Computed values

We ran GGA-PBEsol on ordered Ta0.5Nb0.5W (Pmmm) and found that its cell volume per atom is 16.5 Å3/atom.

We ran GGA-PBE on TaNbBi2 (Imm2) and found that its heat of formation is 0.44 eV per atom.

Experiment gives unstrained ZnSe (F-43m) a band gap of 2.58 eV (298 K). We ran GGA-PBE on cubic ZnSe (uniaxial strain ε = -1.2% along [110]) and found that its theoretical smallest direct gap is 1.142 eV.

When Pb2SnTiO6 (P4mm) (+2% biaxial strain parallel to (001), zero out-of-plane strain) is calculated with GGA-PBE, the theoretical bandgap energy is 2.14 eV.

When ordered AgCl0.5Br0.5 (Imma) ((001) biaxial strain, ε = +3.6%) is calculated with GGA-PBE, the cell volume per atom is 24.1 Å3/atom.

We ran GGA-PBE on Zn2CdGa2GeO8 (Cm) (uniaxial strain ε = -1% along [010]) and found that its a-axis lattice constant is 17.73 Å, its cell parameter along the b axis is 3.167 Å, its lattice parameter c is 5.837 Å, its density is 5.928 g cm⁻³, its average nearest-neighbor distance is 1.970 Å and its shortest bond length from Ga to its first coordination sphere is 1.863 Å.

We ran GGA-PBE on awaruite (Ni3Fe) ((001) biaxial strain, ε = +1%) and found that its density is 8.589 g cm⁻³, its average nearest-neighbor distance is 2.503 Å, its shortest bond length from Ni to its first coordination sphere is 2.503 Å, its maximum first-shell bond length around nickel is 2.531 Å and its perpendicular strain ε_⊥ along the (001) normal is -1.200 %.

We ran PET-MAD-S 1.6 (machine-learned potential) on ordered Ga0.5Al0.5As0.5Sb0.5 (P3m1) and found that its Voigt–Reuss–Hill shear modulus is 32.57 GPa, its Young's modulus E in the Hill approximation is 81.91 GPa, its elastic tensor component C11 is 99.89 GPa, its elastic tensor component C12 is 36.49 GPa, its elastic tensor component C13 is 27.05 GPa and its elastic tensor component C33 is 127.1 GPa.

We ran GGA-PBEsol on AlVC2 (P3m1) (+2% biaxial strain parallel to (0001), zero out-of-plane strain) and found that its average nearest-neighbor distance is 2.000 Å, its shortest bond length from V to its first coordination sphere is 1.981 Å and its maximum first-shell bond length around vanadium is 2.039 Å.

We ran GGA-PBEsol on a two-dimensional crystal of CdBr2 (biaxial strain ε_∥ = +0.75%) and found that its min. optical phonon freq. at Γ (imag. as negative) is 74.86 cm-1.

We ran rSCAN on ZrWCB (R3m) and found that its N(E) within ~0.2 eV of E_F is 0.382 states/eV per atom and its mean magnitude of the group velocity on the Fermi surface is 4.735 10⁵ m/s.

We ran r²SCAN on SnCdHgSe3 (P3m1) and found that its m_e* is 0.16 m_0.

When cuprite-type Ag2O (at 2 GPa) is calculated with r²SCAN, the min. optical phonon freq. at Γ (imag. as negative) is 44.98 cm-1.

As measured, unstrained SnO2 (rutile, P42/mnm) has a highest zone-centre phonon of 779.2 cm⁻¹ (powder, Raman). When rutile SnO2 (P42/mnm) (-1% uniaxial strain along [001]) is calculated with SevenNet-l3i5+D3(BJ) (machine-learned potential) (remark: without LO-TO splitting), the highest phonon wavenumber at q = 0 (without LO–TO splitting) is 746 cm-1.

We ran PET-OMAD-S (machine-learned potential) on Si3Sb4 (P63/m) (+3% uniaxial strain along [1-100]) and found that its cell volume per atom is 31.4 Å3/atom.

We ran GGA-PBEsol on Cd2MnS3 (Imm2) (uniaxial strain ε = +2.25% along [010]) and found that its maximum first-shell bond length around sulfur is 2.529 Å and its average transverse strain is -0.854 %.

When LiNbO3-type ZnGeO3 (R3c) ((0001) biaxial strain, ε = +2%) is calculated with PET-MAD-S 1.6 (machine-learned potential), the cell volume per atom is 9.7 Å3/atom.

We ran GFN1-xTB (tight binding) on ordered Sn0.2Si0.1Ge0.7C (C2) (under +0.75% shear between [100] and [001]) and found that its directionally averaged hole effective mass (harmonic mean) is 0.577 m_0, its strain energy per atom is 0.298 meV per atom and its shearing stress (τ) is 1.022 GPa.

We ran r²SCAN on Ti4CoAlN2 (P-6m2) (at 3 GPa) and found that its a-axis lattice constant is 2.936 Å, its lattice parameter c is 12.99 Å, its density is 5.229 g cm⁻³, its average nearest-neighbor distance is 2.220 Å, its shortest bond length from N to its first coordination sphere is 2.066 Å and its maximum first-shell bond length around nitrogen is 2.087 Å.

We ran GGA-PBE on ScGaMgO4 (R3m) ((10-10) biaxial strain, ε = +3%) and found that its m_e* is 0.39 m_0.

When ScBAs2 (P3m1) is calculated with MACE-MPA-0 (machine-learned potential) (remark: doubtful: it relaxed to a cell whose proportions differ from the given one's by over 8%), the min. optical phonon freq. at Γ (imag. as negative) is 47.32 cm-1.

We ran GGA-PBEsol on PbFe2TiO6 (R3) and found that its maximum site-projected spin moment is 3.635 μB.

When Ge5C7 (Cm) (at 2 GPa) is calculated with PET-OMat-S (machine-learned potential), the cell volume per atom is 12.5 Å3/atom.

When Mo3Ni (Pm-3m) is calculated with GGA-PBEsol, the bulk modulus B_0 is 264 GPa.